crystal & symmetry & system & observed & theory & remark & result \\
\hline
YSb$_{5}$O$_{12}$ & #166 & - & - & DFT (PBEsol) & - & orientationally averaged effective hole mass (harmonic average) 1.401 m0 \\
TaWMo$_{2}$P$_{4}$ & #8 & (100) plane strained biaxially by -1% & - & DFT (PBE) & - & longest Mo bond length in the first coordination shell 2.501 Å; lattice strain perpendicular to the (100) planes 0.546 % \\
antimony pentoxide & #14 & - & - & DFT (PBEsol) & - & orientationally averaged effective hole mass (harmonic average) 0.859 m0 \\
ordered Sn$_{0.5}$Ge$_{0.5}$ & #69 & (001) plane strained biaxially by +1.5% & - & DFT (PBE) & - & longest Sn bond length in the first coordination shell 3.317 Å; lattice strain perpendicular to the (001) planes -1.226 % \\
calcite-type aluminum orthoborate & - & - & - & r2SCAN+rVV10 & - & formation enthalpy -3.02 eV per atom \\
ordered MoS$_{0.75}$Se$_{0.75}$Te$_{0.5}$ & #156 & (0001) plane strained biaxially by +2.4% & - & PBE+D3(BJ) & - & volume 20.5 Å³/atom \\
TaCr$_{3}$VN$_{5}$ & #8 & - & - & DFT (PBEsol) & - & volume 8.6 Å³/atom \\
Zr$_{3}$O & #182 & (10-10) plane strained biaxially by +1% & unstrained Zr3O (R-3c): volume = 17.83 Å³/atom (diffraction) & DFT (PBEsol) & - & volume 17.6 Å³/atom \\
half-Heusler HfPtGe & - & - & - & PET-MAD-S 1.6+D3(BJ) (machine-learned potential) & without LO-TO splitting & highest optical phonon frequency at Γ 194 cm-1 \\
AlB2-type yttrium diboride & - & (0001) plane strained biaxially by +1.6% & - & DFT (PBEsol) & - & lowest optical-branch frequency at the BZ center (negative for an imaginary mode) 354.7 cm-1 \\
Cs$_{2}$LiBiCl$_{6}$ & #123 & - & - & HSE06@PBE & - & computed bandgap 2.20 eV \\
rocksalt magnesium oxide & - & ε = +1.5% along [110], all other strain components zero & - & DFT (PBE) & - & conduction-band effective mass 0.33 m0 \\
gallium oxide & #33 & keeping the Al$_{2}$O$_{3}$ lattice & - & DFT (PBEsol) & doubtful & orientationally averaged effective hole mass (harmonic average) 3.196 m0 \\
Ti$_{2}$PdAu & #25 & uniaxially strained by +0.75% along [001] & - & DFT (PBEsol) & - & lattice constant a 2.755 Å; b lattice parameter 4.606 Å; c 4.938 Å; ρ 10.58 g cm⁻³; average distance from each atom to its closest neighbor 2.754 Å; shortest Pd–neighbor distance in the first coordination shell 2.753 Å \\
antimony telluride & - & nanosheet & - & DFT (PBEsol) & - & lattice constant a 4.222 Å; b lattice parameter 10.43 Å; average distance from each atom to its closest neighbor 2.903 Å; geometric thickness (center to center of the outermost atoms) 6.483 Å \\
yttrium hexaboride & #221 & - & Debye temperature = 706 K (CaB6-type cubic, single crystal, calorimetric, low-temperature specific heat) & MACE-MPA-0 (machine-learned potential) & - & speed of sound (longitudinal, polycrystalline) 8.008 km s⁻¹; polycrystalline shear wave velocity 3.705 km s⁻¹; θ$_{D}$ from the mean sound velocity 577.8 K \\
ZrFe$_{4}$Al$_{8}$ & #139 & FM spin arrangement & - & LAK & - & electronic density of states near the Fermi level (within about 0.4 eV) 0.436 states/eV per atom; spin polarization around the Fermi energy -21.84 %; largest single-site spin moment (m$_{max}$) 2.092 Bohr magnetons \\
4Hb-tantalum diselenide & - & - & - & DFT-LDA & - & electronic density of states near the Fermi level (within about 0.4 eV) 0.538 states/eV per atom \\
MoVS$_{4}$ & #187 & - & - & DFT (r2SCAN) & - & magnetic moment per atom 0.15 μB per atom \\
La3Ti2FeO9 & P4/mmm & at 16 GPa & - & DFT (r2SCAN) & - & electronic density of states near the Fermi level (within about 0.4 eV) 0.196 states/eV per atom \\
B4N3Sb & P-6m2 & - & - & DFT-LDA & doubtful: it includes the strain energy of another functional's geometry & formation enthalpy 1.05 eV per atom \\
InGaO$_{3}$ & #161 & uniaxially strained by -0.8% along [11-20] & unstrained InGaO3 (P63/mmc): volume = 11.42 Å³/atom (diffraction) & SevenNet-l3i5 (machine-learned potential) & - & volume 11.5 Å³/atom \\
ordered Cd$_{0.2}$Hg$_{0.2}$Zn$_{0.6}$S & #160 & (0001) plane strained biaxially by -1.6% & - & WC & - & conduction-band effective mass 0.12 m0 \\
In3GaP4 & P-43m & - & - & DFT (PBE) & - & conduction-band effective mass 0.05 m0 \\
ScGe2SbSe5 & P3m1 & +3% uniaxial strain along [1-100], other dimensions held & - & hybrid DFT (HSE06) & - & computed bandgap 1.01 eV \\
ordered W$_{0.5}$Mo$_{0.5}$O$_{2}$ & #65 & uniaxially strained by -0.75% along [010] & - & DFT (r2SCAN) & - & computed bandgap 0.00 eV \\
chromium(III) chloride & - & nanosheet, biaxial in-plane strain ε = +3% & - & MS2 & - & magnetic moment per atom 0.75 μB per atom \\
rock-salt ScAs & Fm-3m & - & a = 5.464 Å (diffraction) & DFT (PBE) & - & ρ 4.815 g cm⁻³; average distance from each atom to its closest neighbor 2.744 Å; lattice constant a 5.489 Å; Sc-site bond length averaged over the 6 nearest neighbours 2.744 Å \\
phosphorus & - & nanosheet, +1.6% uniaxial strain along the shortest lattice vector, other dimensions fixed & - & DFT (PBEsol) & - & IP 4.94 eV \\
BaPbHf$_{2}$O$_{6}$ & #123 & - & - & DFT (PBEsol) & doubtful & conduction-band effective mass 0.84 m0 \\
BaTiGe & #129 & (001) plane strained biaxially by -1.6% & - & revPBE & - & electronic density of states near the Fermi level (within about 0.2 eV) 1.233 states/eV per atom \\
Mn$_{3}$NiAs$_{8}$ & #10 & - & - & DFT (PBE) & - & formation enthalpy -0.22 eV per atom \\